DFT results

* trigonal V2W5C2N5 [No. 156], Ti_W (site 3 of 5), doped with 6.67% titanium: r2SCAN meta-GGA unit-cell edge length a 2.850 Å, lattice constant c 19.50 Å, mean distance between the dopant and its 6 nearest neighbours 2.174 Å, atomic volume change ΔΩ/Ω0 -0.212 %
* orthorhombic Cd6SSe5(100) surface [No. 65], t_film = 8.4 Å: HSE06 hybrid DFT (remark: doubtful) calculated energy band gap 0.2 eV
* orthorhombic Sr2Pd4ZnP3 [No. 21], Au_Pd (site 1 of 3), substitution level 1/12: r2SCAN+SOC average DOS within approximately ±0.4 eV of the Fermi level 0.434 states/eV per atom
* trigonal ZrTiSe2Te2 [No. 156], Br_Te (next to 3 Ti), substitution level 1/8: r2SCAN+D3(BJ) unit-cell edge length a 3.770 Å, lattice constant c 12.82 Å, mean distance between the dopant and its 3 nearest neighbours 2.720 Å, atomic volume change ΔΩ/Ω0 -0.601 %
* NbSnS2Se2 [P-3m1], Fe substituting for Sn, 1 in 4: optB88-vdW (remark: doubtful) spin polarization around the Fermi energy -28.24 %, total spin magnetic moment of the cell 1.311 μB
* tetragonal Ni5Cu4 [No. 139]: DFT (PBEsol) volume 11 Å³ per atom
* hexagonal SrRuGe3 [No. 194], neutral Vac_Ge, 30-atom supercell: optB88-vdW (remark: doubtful: the average over energy may be far from the value at the Fermi level itself, and can even change the other way) average DOS within approximately ±0.4 eV of the Fermi level 0.402 states/eV per atom
* Zr2S3Se [Pmn21], sheet, 1 layer: r2SCAN meta-GGA calculated minimum direct band gap 1.224 eV
* tetragonal SrTiN2(100) surface [No. 129], t_film = 17.3 Å: HSE12+SOC calculated minimum direct band gap 2.694 eV [experiment: bulk SrTiN2 (P4/nmm): band gap = 1.63 eV (polycrystal, optical absorption edge)]
* hexagonal Ca3RhGa3Ge2(10-10) surface [No. 189], t_film = 5.9 Å: r2SCAN meta-GGA average distance from each atom to its closest neighbor 2.737 Å, slab thickness d between the centres of the outermost atoms 5.018 Å, shortest interatomic distance 2.612 Å
* monoclinic NiCu2Al2 [No. 8]: optB86b-vdW average DOS within approximately ±0.2 eV of the Fermi level 0.277 states/eV per atom
* Ni5Ge2 [Cccm]: HSE06 hybrid DFT average DOS within approximately ±0.4 eV of the Fermi level 0.401 states/eV per atom
* tetragonal MgTl2SiSe4(100) surface [No. 121], t_film = 4.0 Å: DFT (PBEsol) electron affinity 4.6 eV
* trigonal ZrMo3S5Te3 [No. 156], neutral Te_S (site 2 of 5), relative to the pure elements, supercell of 36 atoms: r2SCAN+D3(BJ) ΔEf 0.8 eV
* orthorhombic LaYO3, As_O (4-fold site), substitution level 1/24: r2SCAN meta-GGA total spin magnetic moment of the cell 1 μB, largest local magnetic moment (spin contribution) 0.476 μB
* monoclinic Ga3Al3P4As2 [No. 6], neutral Vac_Al (site 3 of 3), relative to the pure elements, supercell of 24 atoms: r2SCAN meta-GGA ΔEf 4.8 eV
* orthorhombic HfSnS4 [No. 74]: DFT (PBEsol) (remark: doubtful: the result may have an error that comes from the set-up or the analysis) electron effective mass m* 0.26 m_e
* ilmenite-type ZnGeO3, Co_Zn, doped with 12.5% cobalt: r2SCAN meta-GGA total spin magnetic moment of the cell 3 μB, largest local magnetic moment (spin contribution) 2.615 μB
* orthorhombic WAg(100) surface [No. 67], t_film = 4.7 Å: DFT (PBEsol) E_surf 1.9 J/m2
* MnNi2Al3 [P4/mmm]: PBEsol+SOC calculated energy band gap 0.0 eV
* PbCl2-type EuCl2(010) surface, t_film = 8.8 Å: HSE03 largest local magnetic moment (spin contribution) 6.931 μB
* hexagonal MgYAl(10-10) surface [No. 194], t_film = 4.4 Å: r2SCAN meta-GGA average distance from each atom to its closest neighbor 2.992 Å, slab thickness d between the centres of the outermost atoms 3.347 Å, shortest interatomic distance 2.945 Å
* orthorhombic TlGeI3(010) surface [No. 62], t_film = 6.5 Å: DFT (PBEsol) calculated energy band gap 2.0 eV
* orthorhombic TiSi3O8 [No. 47], neutral Vac_O (site 2 of 4), relative to the pure elements, supercell of 36 atoms: TPSS (remark: doubtful: it includes the strain energy of another functional's geometry) ΔEf 6.0 eV